With r²SCAN+rVV10, we obtain for monoclinic BiS3Si (P21/c, #14) a volumetric mass density of 4.83 g/cm³ and a cohesion energy of 3.88 eV per atom.

Calculations on cubic Au2S (gold(I) sulfide) (Pn-3m, #224) with HSE06+D3 yield an E_form of 0.03 eV per atom.

With DFT (r2SCAN), we obtain for hexagonal zirconium cobalt silicide ZrCo3Si2 (P6/mmm, #191) an E_form of -0.58 eV per atom.

With r²SCAN+U, we obtain for triclinic vanadium fluoride V2F9 (P1, #1) a volume per atom of 12.9 Å3/atom.

Calculations on orthorhombic tantalum nickel iridium boride Ta3Ni3IrB2 (Amm2, #38) with DFT (PBE) yield a volume per atom of 12.3 Å3/atom.

Calculations on rhombohedral sodium lithium vanadium chloride NaLiV2Cl6 (R3, #146) with DFT (r2SCAN) yield an E_form of -1.84 eV per atom.

With DFT (r2SCAN), we obtain for orthorhombic Nb-Rh compound Nb3Rh (Cmmm, #65) a volume per atom of 16.9 Å3/atom. In the lab, Nb3Rh (Pm-3n) shows a volume of 16.73 Å³/atom (diffraction).

With DFT (r2SCAN), we obtain for trigonal magnesium chromium arsenide MgCrAs2 (P-3m1, #164) a maximum local magnetic moment of 2.78 μ_B, a spontaneous magnetization of 0.40 T, a modulus of the electron spin polarization P(EF) of 34 % and an energy by which FM order is favored over the best competing order of 7 meV per magnetic atom.

Calculations on orthorhombic AlO(OH) (aluminium oxyhydroxide) (Fdd2, #43) with an optimally tuned hybrid yield a calculated energy band gap of 9.62 eV.

With hybrid DFT (HSE06), we obtain for SrBr2 (Pnnm) a calculated Eg (direct) of 5.77 eV.

Calculations on orthorhombic Eu-Pt-Cd compound EuPtCd2 (Cmcm, #63) with DFT (r2SCAN) yield a maximum local magnetic moment of 6.75 μ_B, a spontaneous magnetization of 0.00 T, a modulus of the electron spin polarization P(EF) of 0.0 % and an energy by which FM order is favored over the best competing order of -4 meV per magnetic atom.

Calculations on K2NaInF6 (Fm-3m) with an optimally tuned hybrid with spin-orbit coupling yield a calculated energy band gap of 10.93 eV.

Calculations on hexagonal francium calcium iodide FrCaI3 (P63/mmc, #194) with r²SCAN+rVV10 yield a total magnetic moment per atom of 0.00 Bohr magnetons per atom.

With hybrid DFT (HSE06), we obtain for orthorhombic ErCl3 (erbium chloride) (Cmcm, #63) (remark: 4f levels left out) a calculated Eg (direct) of 5.11 eV.

With r²SCAN+rVV10, we obtain for Ra2ZnAs2 (Ibam) a volume per atom of 32.4 Å3/atom.

Calculations on tetragonal AsMn2TeTl (I4mm, #107) (double counting: following, kelvin: 600) with PBEsol+DMFT at 600 K yield a magnetic-ion contribution to the states at the poorer edge of the DMFT gap (0 if there is no gap or a wide band sets it) of 26 %.

With DFT (r2SCAN), we obtain for GdPdSi (Pnma) an E_form of -0.96 eV per atom.

Calculations on trigonal CI2Y2 (P-3m1, #164) with DFT (PBE) yield a calculated Eg (direct) of 0.82 eV.

With PBE0, we obtain for orthorhombic F4O4Th3 (Cmmm, #65) a volume per atom of 18.8 Å3/atom.

With DFT (r2SCAN), we obtain for pyrite-type palladium diantimonide a volumetric mass density of 8.37 g/cm³, a decomposition energy ΔEd (compound minus competing phases) of -41 meV atom⁻¹, a cohesion energy of 3.41 eV per atom and a N(EF) of 0.29 per eV per atom. Measurements on it find a density of 8.625 g/cm³ (pyrite, 298 K).

Calculations on rhombohedral MgSiN2 (magnesium silicon nitride) (R-3m, #166) with DFT (r2SCAN) yield an E_form of -1.08 eV per atom.

With DFT (PBEsol), we obtain for tetragonal barium silver oxide BaAg2O2 (I41/amd, #141) a volume per atom of 18.0 Å3/atom.

Calculations on tetragonal potassium iron oxide KFe3O4 (I-42d, #122) with r²SCAN+U yield an E_form of -1.48 eV per atom.

With DFT (PBE), we obtain for orthorhombic tantalum osmium boride TaOsB (Pmma, #51) a total magnetic moment per atom of 0.00 Bohr magnetons per atom.